r²SCAN gives Co2Al5 (P63/mmc) an average volume per atom of 13.4 Å³ per atom. As measured, it has a volume of 13.67 Å³/atom (diffraction).
r²SCAN predicts that A15 V3Pd has a bulk modulus K of 181 GPa.